Simulation summary

| crystal | space group | system | functional | mean atomic volume [Å3/atom] | experimental value |
|---|---|---|---|---|---|
| LaAsTe | #11 | non-spin-polarized | r2SCAN | 29.2 | LaAsTe (Pnma): volume = 28.05 Å³/atom (153 K, diffraction) |
| EuSi₂S₂ | #164 | - | r2SCAN | 23.8 | - |